First-principles data

Within DFT (PBEsol), AgS2Sm (R-3m) is found to have a lowest optical phonon at the zone centre (negative if imaginary) of 58.13 cm⁻¹. Within rVV10, C18H10Cl2N2O4 (P2_1/c) (at 3 GPa) is found to have a volume of 9 Å³ per atom. In the lab, C18H10Cl2N2O4 (P21/c) at ambient pressure shows a volume of 10.73 Å³/atom (305 K, diffraction). Within PET-OMat-S (machine-learned potential), RuCo2Ni2Si10 (R3m) (at 6 GPa) is found to have a volume of 13 Å³ per atom. Within MACE-MPA-0 (machine-learned potential), O8W3Zr (Cm) (remark: doubtful: it relaxed to a cell whose proportions differ from the given one's by over 8%) is found to have a shear modulus (Hill average) of 33.79 GPa, a Young's modulus (Hill average) of 93.28 GPa, a Poisson's ratio (Hill average) of 0.380, a longitudinal speed of sound in a polycrystal of 4.919 km/s, a transverse speed of sound in a polycrystal of 2.164 km/s and an elastic Debye temperature of 296.4 K.